Simulation summary

AMSET without the carriers' screening of phonons (r2SCAN's bands fitted to HSE06's, with spin-orbit coupling) predicts that ordered CuGaTe1.5Se0.5 [#5] has a μh (p = 10¹⁹ cm⁻³, 600 K, AMSET) of 59 cm²/Vs.
DD-r2SCANH with spin-orbit coupling gives Rb2NaSbSeS3 [Cm] a minimum direct energy gap less the fundamental gap with the dielectric-dependent hybrid DD-r²SCANH of 0.00 eV.
r2SCAN+rVV10 predicts that HgGe3Si4As2 [C2] has a ΔEf of 0.04 eV/atom.
r2SCAN+rVV10 gives Ba3Si4C2 [#140] a V/N of 26.6 Å³ per atom.
HSE gives RbPrZnS3 [#63] (remark: 4f levels left out) a computed minimum vertical gap between the valence and conduction bands of 3.49 eV.
r²SCAN predicts that Ba9Pb16Zr6Ti2O25Se2S14 [#42] has a computed energy band gap of 0.69 eV.
the Boltzmann equation for a metal (r2SCAN, scaled by Ziman's formula, with PBEsol's spin-orbit correction) predicts that Ba8Rh2Pt [#12] has a phonon contribution to the resistivity at 77 K from Ziman's formula with the r2SCAN functional and any spin-orbit coupling (SOC) correction of 18.29 uOhm cm.
r2SCAN+rVV10 gives RbSr10SnSb9 [#9] a computed energy band gap of 0.74 eV.
r²SCAN gives Sm6MoO12 [#148] a calculated density of 7.16 g/cm³ and a signed distance to the hull of all other phases (positive above) of 4 meV/atom.
r²SCAN predicts that D019 Ti3Ga (10-10) has a workfunction of 4.11 eV.
HSE gives Th3As4 [#220] a magnetic moment per atom of 0.00 μB/atom.
r²SCAN predicts that Mg2Be2TiN4 [#166] has a V/N of 8.6 Å³ per atom.
r2SCAN+D4 predicts that t-platinum dibismuthide has a calculated density of 12.97 g/cm³, a signed distance to the hull of all other phases (positive above) of 56 meV/atom and a DOS(EF) of 0.31 per eV per atom. Measurements on PtBi2 (pyrite, Pa-3) find a density of 13.526 g/cm³ (298 K).
r²SCAN gives Sc3MoN4 [#13] a largest atomic magnetic moment of 0.93 μB and a saturation magnetization of 0.00 T.
strained cells' levels (r2SCAN, without spin-orbit coupling) gives NaAlSn5 [P1] (temperature: 900, bands: hse06, carriers: electrons, doping: 19) a CBM deformation potential E_def of 2.9 eV.
r2SCAN+rVV10 predicts that Ag2CuPO4 [P1] has a V/N of 12.5 Å³ per atom.
HSE predicts that MnZnAl2Sb2Te2 [#160] (wavelength: 248) has a 248 nm refractive index calculated with the HSE06 hybrid functional of 2.72 and a HSE06 birefringence at 248 nm of 0.454.
r2SCAN+U gives Y2Cu(SO4)2(TeO3)2 [#2] a V/N of 13.4 Å³ per atom. In the lab, it shows a volume of 13.27 Å³/atom (298 K, diffraction).
r2SCAN+rVV10 predicts that NaCuAl2Te4 [I-42m] has a V/N of 30.0 Å³ per atom.
r²SCAN predicts that rutile-type magnesium hydride has a calculated density of 1.45 g/cm³, a signed distance to the hull of all other phases (positive above) of -265 meV/atom and a crystal binding energy relative to isolated atoms of 2.39 eV/atom. In experiments on it, the density is 1.38 g/cm³ and the cohesive energy is 658.3 kJ/mol, or 2.274 eV per atom (298.15 K, atomisation enthalpy at 298 K).
GGA-PBEsol predicts that V3Co2PN [Fd-3m] has a calculated density of 7.33 g/cm³, a signed distance to the hull of all other phases (positive above) of 6 meV/atom and a DOS(EF) of 0.80 per eV per atom.
r2SCAN+rVV10 predicts that RbSbO2 [#15] has a magnetic moment per atom of 0.00 μB/atom.
the bands' velocities (r2SCAN, with PBEsol's spin-orbit correction) gives ordered Hf0.75Zr0.25C [#166] an unscreened free-carrier plasma energy (r2SCAN meta-GGA, any SOC correction included) of 3.35 eV.
HSE predicts that Tl2Mg8Te9 [Pm-3m] has a computed minimum vertical gap between the valence and conduction bands of 2.84 eV.